Relaxed structures from a DFT study of Ga on Ge's site in GeO2 (P42/mnm)

They can include metastable forms and reference structures, such as a clean host or a free molecule. Learned potentials proposed many of the starting structures, and made any amorphous part.

A periodic cell (GaGe31O64, charge +1), relaxed in DD-RSH-CAM with forces of up to 0.10 eV/Å left:
96
Lattice="0 8.8233 -5.7402 8.8233 0 -5.7402 -8.8233 0 -5.7402" pbc="T T T"
O 0.871 7.953 -15.735
O -1.331 7.473 -14.361
O 0.849 3.56 -12.921
O -0.844 5.264 -12.921
Ge -2.197 6.609 -12.916
Ge 2.195 6.628 -12.918
O -3.555 7.968 -12.914
O 0.833 7.991 -12.917
O 5.264 7.976 -12.921
O -1.348 3.043 -11.482
O 3.059 3.073 -11.482
Ge -0.001 4.408 -11.482
Ge 4.388 4.436 -11.484
O -3.049 5.749 -11.482
O 1.349 5.776 -11.481
O 5.751 5.764 -11.482
O -5.773 7.453 -11.481
O -1.356 7.465 -11.481
O 3.048 7.475 -11.481
Ge 0.004 8.82 -11.48
Ge 2.208 2.214 -10.056
O 5.25 3.574 -10.059
O -5.222 5.223 -10.051
Ge 6.61 6.617 -10.056
Ge -2.214 2.215 -10.028
O -3.548 3.548 -10.033
O 0.848 3.559 -10.041
O -0.845 5.263 -10.043
O 3.553 5.271 -10.037
Ge -6.508 6.509 -10.043
Ge -2.198 6.608 -10.047
Ge 2.197 6.628 -10.045
O -3.556 7.967 -10.049
O 0.834 7.989 -10.044
O 5.265 7.976 -10.041
O -0.893 0.893 -9.943
Ge -4.406 0.007 -8.606
O 1.351 1.332 -8.621
O -3.079 1.373 -8.59
O 5.744 1.372 -8.632
O -5.767 3.049 -8.61
O 3.055 3.049 -8.614
O -1.372 3.079 -8.59
O 7.452 3.08 -8.632
Ge -4.397 4.397 -8.591
Ge -0.007 4.406 -8.606
Ge 4.426 4.398 -8.63
O -7.462 5.769 -8.628
O -3.048 5.767 -8.609
O 1.362 5.767 -8.595
O 5.775 5.768 -8.614
O -5.768 7.462 -8.628
O -1.331 7.472 -8.604
O 3.056 7.462 -8.595
Ge -0.077 0.078 -8.533
O -5.273 0.838 -7.172
O 3.56 0.845 -7.181
Ge -6.616 2.213 -7.167
Ge -2.235 2.236 -7.166
Ge 2.215 2.197 -7.176
Ge 6.608 2.216 -7.195
O 5.275 3.549 -7.189
O -3.572 3.573 -7.165
O 0.856 3.556 -7.174
O 3.6 5.224 -7.172
O -5.273 5.274 -7.187
O -0.837 5.274 -7.172
Ge 2.314 6.51 -7.18
Ge -2.213 6.616 -7.167
O 0.872 7.952 -7.229
O -0.88 0.881 -7.127
Ge -4.401 0.009 -5.741
Ge 4.416 0.002 -5.742
Ga 8.666 0.16 -5.741
O 5.78 1.349 -5.742
O -7.448 1.352 -5.741
O -3.079 1.375 -5.741
O 1.359 1.356 -5.741
O 3.075 3.05 -5.742
O -1.375 3.079 -5.741
Ge -0.009 4.401 -5.741
Ge 4.463 4.361 -5.742
O 1.371 5.773 -5.741
O -1.352 7.448 -5.741
O -0.878 0.879 -4.353
O -5.274 0.838 -4.311
O 3.56 0.845 -4.303
Ge -2.235 2.236 -4.316
Ge 2.215 2.198 -4.307
O 0.857 3.556 -4.309
O -0.837 5.274 -4.311
Ge -4.405 0.007 -2.877
Ge -0.076 0.076 -2.949
O 1.352 1.331 -2.863
Ge -0.006 4.405 -2.877
O -0.894 0.894 -1.541
